DFT results

CaYAu₂Li₂ (space group Cm, No. 8) / DFT-r2SCAN / a-axis lattice constant: 8.834 Å / lattice constant b: 7.527 Å / c lattice constant: 4.438 Å / crystal density: 7.017 g/cm^3 / mean nearest-neighbour (NN) spacing: 2.761 Å / average distance between Ca and its 12 nearest neighbours: 3.209 Å
bismuth niobate (space group I4₁/a, No. 88) / DFT-r2SCAN / a-axis lattice constant: 5.322 Å / c lattice constant: 11.34 Å / crystal density: 7.564 g/cm^3 / mean nearest-neighbour (NN) spacing: 1.966 Å [experiment: BiNbO4 (phase not stated): density = 7.297 g/cm³ (from XRD lattice parameters)]
MgRhNiIn (space group F4̄3m, No. 216) / DFT-r2SCAN / a-axis lattice constant: 6.219 Å / crystal density: 8.306 g/cm^3 / mean nearest-neighbour (NN) spacing: 2.693 Å
Sn4SiGe3 (space group Pmm2) / DFT-r2SCAN / a-axis lattice constant: 4.291 Å / lattice constant b: 4.300 Å / c lattice constant: 12.28 Å / crystal density: 5.284 g/cm^3 / mean nearest-neighbour (NN) spacing: 2.608 Å
HfSeH2 (space group R3m) / DFT-HSE06 / a-axis lattice constant: 3.473 Å / c lattice constant: 13.69 Å / crystal density: 9.038 g/cm^3 / mean nearest-neighbour (NN) spacing: 2.166 Å / minimum first-shell coordination distance d_min of Se: 2.552 Å / maximum first-shell Se–neighbour separation r_max: 3.194 Å
Sc2GaN3 (space group P-3m1) / DFT-r2SCAN / a-axis lattice constant: 3.143 Å / c lattice constant: 7.557 Å / crystal density: 5.180 g/cm^3 / mean nearest-neighbour (NN) spacing: 2.197 Å / minimum first-shell coordination distance d_min of N: 2.165 Å / maximum first-shell N–neighbour separation r_max: 2.241 Å
r-boron nitride, at 2 GPa / r²SCAN+rVV10 / a-axis lattice constant: 2.498 Å / c lattice constant: 9.309 Å / crystal density: 2.458 g/cm^3 / mean nearest-neighbour (NN) spacing: 1.442 Å / minimum first-shell coordination distance d_min of B: 1.442 Å / maximum first-shell B–neighbour separation r_max: 1.442 Å [experiment: BN (r-BN, R3m) at ambient pressure: a = 2.504, c = 10 Å (298 K, X-ray structural analysis); BN (rhombohedral, R3m) at ambient pressure: density = 2.25 g/cm³]
K₂CdSnS₄ (space group I4̄, No. 82), at 2 GPa / DFT-r2SCAN / a-axis lattice constant: 7.263 Å / c lattice constant: 8.091 Å / crystal density: 3.405 g/cm^3 / mean nearest-neighbour (NN) spacing: 2.593 Å / minimum first-shell coordination distance d_min of Cd: 2.513 Å / maximum first-shell Cd–neighbour separation r_max: 2.513 Å [experiment: K2CdSnS4 (monoclinic) at ambient pressure: density = 3.209 g/cm³ (calculated from lattice parameters, X-ray)]
CsCl-type RhIn (space group Pm-3m) / DFT-PBEsol / a-axis lattice constant: 3.190 Å / crystal density: 11.14 g/cm^3 / mean nearest-neighbour (NN) spacing: 2.763 Å [experiment: a = 3.2 Å (CsCl type (B2))]
alpha-AgGaO2 (space group R-3m) / DFT-HSE06 / a-axis lattice constant: 2.997 Å / c lattice constant: 18.56 Å / crystal density: 7.230 g/cm^3 / mean nearest-neighbour (NN) spacing: 2.022 Å / minimum first-shell coordination distance d_min of Ga: 1.997 Å / maximum first-shell Ga–neighbour separation r_max: 1.997 Å [experiment: a = 2.989, c = 18.523 Å (3-layer polytype, powder XRD)]
Rb₂Li₂ThO₄ (space group C2/m, No. 12), +1.5% biaxial strain in the (010) plane / DFT-r2SCAN / a-axis lattice constant: 12.98 Å / lattice constant b: 3.609 Å / c lattice constant: 6.837 Å / crystal density: 5.360 g/cm^3 / mean nearest-neighbour (NN) spacing: 2.244 Å / minimum first-shell coordination distance d_min of O: 1.961 Å
hafnium diantimonide (space group P4/nmm, No. 129) / DFT-r2SCAN / a-axis lattice constant: 4.119 Å / c lattice constant: 8.567 Å / crystal density: 9.645 g/cm^3 / mean nearest-neighbour (NN) spacing: 2.969 Å
MgCd₅S₂Te₄ (space group P3m1, No. 156) / DFT-HSE06 / a-axis lattice constant: 4.471 Å / c lattice constant: 21.86 Å / crystal density: 5.094 g/cm^3 / mean nearest-neighbour (NN) spacing: 2.670 Å / minimum first-shell coordination distance d_min of Cd: 2.544 Å / maximum first-shell Cd–neighbour separation r_max: 2.842 Å
BeZnTe2 (space group R3m), +4.5% biaxial strain in the (0001) plane / DFT-r2SCAN / a-axis lattice constant: 4.353 Å / c lattice constant: 20.03 Å / crystal density: 4.995 g/cm^3 / mean nearest-neighbour (NN) spacing: 2.532 Å / minimum first-shell coordination distance d_min of Te: 2.437 Å / maximum first-shell Te–neighbour separation r_max: 2.664 Å
gadolinium vanadate (space group P4/nbm, No. 125), -3% uniaxial strain along [110] / DFT-PBEsol / a-axis lattice constant: 5.425 Å / c lattice constant: 4.780 Å / crystal density: 6.432 g/cm^3 / mean nearest-neighbour (NN) spacing: 1.833 Å / minimum first-shell coordination distance d_min of Gd: 2.352 Å / maximum first-shell Gd–neighbour separation r_max: 2.397 Å [experiment: unstrained GdVO4 (zircon, I41/amd): density = 5.48 g/cm³ (single crystal)]
WMoSi₄ (space group P4/mmm, No. 123) / DFT-r2SCAN / a-axis lattice constant: 3.207 Å / c lattice constant: 7.810 Å / crystal density: 8.105 g/cm^3 / mean nearest-neighbour (NN) spacing: 2.586 Å / average distance between Si and its 10 nearest neighbours: 2.614 Å